Calculated properties

Within LAK, Sn<sub>2</sub>SSe (R-3m) (R-3m chemical order, 25% hetero-pairs) (remark: doubtful: it includes the strain energy of another functional's geometry) is found to have an E<sub>f</sub> of -0.29 eV/atom. Within DFT (PBE), HgCdS2 (P3m1) (on the lattice of HgZnS2) is found to have a mean distance to the closest neighbouring atom of 2.469 angstrom and an average of the 4 shortest interatomic distances from the Cd site of 2.464 angstrom. BaPb3 (R-3m) (-2.25% biaxial strain in the (0001) plane, other dimensions held) was studied in DFT (PBEsol), where its electronic density of states near the Fermi level (within about 0.4 eV) equals 0.488 states/eV per atom and its average in-plane stress (tensile positive) equals -2.027 GPa. Within PET-OMAD-S (machine-learned potential), CsPb<sub>2</sub>Cl<sub>5</sub> (I4/mcm) (at p = 3 GPa) is found to have an atomic volume of 25.9 Å^3/atom. Measurements on CsPb2Cl5 (I4/mcm) at ambient pressure find a volume of 30.19 Å³/atom (223 K, diffraction). TlNiFeF6 (C2/c) was studied in PBE+U, where its cell length a equals 10.45 angstrom, its b equals 10.44 angstrom, its lattice constant c equals 7.303 angstrom and its interaxial angle β in the conventional cell equals 134.3 deg. Within DFT (PBE), a 2D form of WMoSe<sub>4</sub> (biaxially strained in plane by +1.6%) is found to have a hole conductivity effective mass (directional harmonic mean) of 0.512 m_0, an E<sub>strained</sub> − E<sub>unstrained</sub> of 6.323 meV atom⁻¹ and a mean normal membrane stress (tension positive) of 2.073 N/m. K<sub>2</sub>TaNbO<sub>6</sub> (P4/mmm) (-1.2% uniaxial deformation along [001]) was studied in PET-OMat-S (machine-learned potential) (remark: without LO-TO splitting), where its highest-frequency Γ mode without LO–TO splitting equals 836 cm⁻¹. HfTiFe<sub>2</sub>H<sub>2</sub> (Amm2) (+1.6% equibiaxial strain in (001)) was studied in DFT (PBEsol) (remark: doubtful), where its net magnetic moment μ equals 0.06 μ_B/atom. Within DFT (PBEsol), CuCo2S4 (Fd-3m) is found to have an electronic density of states near the Fermi level (within about 0.4 eV) of 0.483 states/eV per atom. CsRbI<sub>2</sub> (P4/mmm) was studied in DFT (PBEsol), where its atomic volume equals 43.9 Å^3/atom. Within HSE06@PBE, SiO2 (I41/amd) is found to have a calculated lowest direct bandgap of 8.560 eV. Experimentally, SiO2 (P42/mnm) has an optical gap of 8.75 eV (single crystal, 290 K, optical absorption threshold). Within DFT (PBEsol), In<sub>4</sub>AlSbAs<sub>4</sub> (Cm) is found to have an atomic volume of 28.3 Å^3/atom.